{"compound": "Au₅Ru", "space_group": "C2/m", "method": "PET-OMat-S (machine-learned potential)", "compression modulus [GPa]": 144}
{"compound": "AlTaZr", "space_group": "P6₃/mmc", "method": "PBEsol", "near-Fermi-level density of states (DOS, window half-width ≈ 0.2 eV) [states/eV per atom]": 0.415, "Voigt–Reuss–Hill shear modulus [GPa]": 74.12, "VRH Young's modulus [GPa]": 190.2, "c11 [GPa]": 252.3, "c12 [GPa]": 120.5, "c13 [GPa]": 57.71}
{"compound": "ordered Ge₁.₅Si₀.₅C", "space_group": "Cm", "system": "under 7.5 GPa", "method": "HSE06", "computed energy band gap [eV]": 0.00}
{"compound": "MoNiF₆", "space_group": "R-3", "system": "under uniaxial strain of +2.4% in the [0001] direction, other dimensions fixed", "method": "evGW@r²SCAN", "computed min. direct gap [eV]": 4.583}
{"compound": "TlCuSe₂", "space_group": "P-4m2", "method": "r2SCAN", "volume [Å3/atom]": 25.8, "measured": "TlCuSe2 (I-42d): volume 24.81 Å³/atom (diffraction)"}
{"compound": "H₄SnNI₃", "space_group": "R3", "method": "LAK", "enthalpy of formation [eV atom⁻¹]": -0.58}
{"compound": "Nb₂Se", "space_group": "P4/nmm", "method": "LDA", "computed energy band gap [eV]": 0.00}
{"compound": "C₆H₁₄N₄O₄Te₂", "space_group": "P-1", "method": "DD-RSH-CAM", "computed energy band gap [eV]": 4.20}
{"compound": "PtLa₄SeS₂", "space_group": "Cmmm", "method": "r2SCAN", "crystallographic density D_x [g cm⁻³]": 6.809, "mean nearest-neighbour distance [Å]": 2.958}
{"compound": "Sn₂PbBaO₆", "space_group": "Pmm2", "system": "(010) in-plane biaxial strain of -3%", "method": "PBEsol", "strain energy E_s [meV atom⁻¹]": 26.43, "⟨σ_∥⟩ (tension positive) [GPa]": -10.53}
{"compound": "CdGeTeO₆", "space_group": "P-31m", "system": "(0001) in-plane biaxial strain of -0.5%", "method": "r²SCAN+D3(BJ)", "near-Fermi-level density of states (DOS, window half-width ≈ 0.4 eV) [states/eV per atom]": 0.561, "strain energy E_s [meV atom⁻¹]": 0.812, "⟨σ_∥⟩ (tension positive) [GPa]": -1.832}
{"compound": "In2Ga3P4Sb", "space_group": "R3m", "method": "PET-MAD-S 1.6 (machine-learned potential)", "c44 [GPa]": 32.64, "polycrystalline Poisson's ratio ν (Hill average)": 0.269, "Vickers hardness predicted by an empirical model [GPa]": 5.341, "longitudinal sound speed in the polycrystalline material [km/s]": 4.874, "polycrystalline transverse sound velocity [km/s]": 2.739, "Debye temperature derived from elastic moduli [K]": 314.1}
{"compound": "Cu₄Ti₃", "space_group": "I4/mmm", "system": "(001) in-plane biaxial strain of +1.2%", "method": "r2SCAN", "near-Fermi-level density of states (DOS, window half-width ≈ 0.2 eV) [states/eV per atom]": 0.380, "spin polarisation near the Fermi level [%]": -9.83, "max. atomic spin moment m_s [μB]": 0.390, "strain energy E_s [meV atom⁻¹]": 2.594, "⟨σ_∥⟩ (tension positive) [GPa]": 2.679, "measured": "unstrained Cu4Ti3 (I4/mmm): ordered moment 0.17 μB (single crystal, for Ti, 5 K, single-crystal neutron diffraction)"}
{"compound": "C₄H₆I₂N₂Zn", "space_group": "Cmcm", "system": "under 1 GPa", "method": "HSE06+D3(BJ)", "computed min. direct gap [eV]": 4.958}
{"compound": "AuMgCaSi₂", "space_group": "I-4m2", "system": "in the SrMgAuSi₂ lattice", "method": "MACE-MPA-0 (machine-learned potential)", "c44 [GPa]": 28.59, "polycrystalline Poisson's ratio ν (Hill average)": 0.266, "longitudinal sound speed in the polycrystalline material [km/s]": 4.232, "polycrystalline transverse sound velocity [km/s]": 2.389, "Debye temperature derived from elastic moduli [K]": 287.8}
{"compound": "Co₂ZrY", "space_group": "P4/mmm", "method": "MACE-MPA-0 (machine-learned potential)", "c44 [GPa]": 32.98, "polycrystalline Poisson's ratio ν (Hill average)": 0.330, "longitudinal sound speed in the polycrystalline material [km/s]": 4.843, "polycrystalline transverse sound velocity [km/s]": 2.439, "Debye temperature derived from elastic moduli [K]": 313.2}
{"compound": "Al₅Ru₃", "space_group": "C2/m", "method": "r2SCAN", "volume [Å3/atom]": 13.8}
{"compound": "Ga7AlN4P4", "space_group": "P3m1", "method": "PBEsol", "volume [Å3/atom]": 15.5}
{"compound": "ordered HgS₀.₁₂₅Se₀.₈₇₅", "space_group": "P3m1", "method": "SevenNet-0 (machine-learned potential)", "c44 [GPa]": 7.96, "polycrystalline Poisson's ratio ν (Hill average)": 0.401, "longitudinal sound speed in the polycrystalline material [km/s]": 2.696, "polycrystalline transverse sound velocity [km/s]": 1.096, "Debye temperature derived from elastic moduli [K]": 118.4}
{"compound": "NdCeMg₄Si₄", "space_group": "I4/mmm", "system": "+2.25% shear deformation between [110] and [001]", "method": "PBEsol", "total magnetic moment per atom [Bohr magnetons per atom]": 0.41}
{"compound": "CoAgSrF₆", "space_group": "Cc", "method": "PBE+U", "unit-cell parameter a [Å]": 5.744, "b [Å]": 10.01, "c [Å]": 10.03, "lattice parameter β (conventional cell) [deg]": 90.10}
{"compound": "AuPt₅", "space_group": "P4/mmm", "method": "PBEsol", "near-Fermi-level density of states (DOS, window half-width ≈ 0.2 eV) [states/eV per atom]": 1.450}
{"compound": "SrSiF₆", "space_group": "R-3", "method": "PBEsol", "remark": "doubtful", "direction-averaged hole mass m_h (harmonic mean) [m_0]": 6.102}
{"compound": "ZnSnSrSb₂", "space_group": "Cmc2₁", "method": "PBEsol", "reflectance at 589 nm [%]": 58.24, "index of refraction at 589 nm": 4.106, "optical extinction coefficient at a wavelength of 589 nm": 3.642, "index of refraction at 193 nm": 0.557, "optical extinction coefficient at a wavelength of 193 nm": 2.086}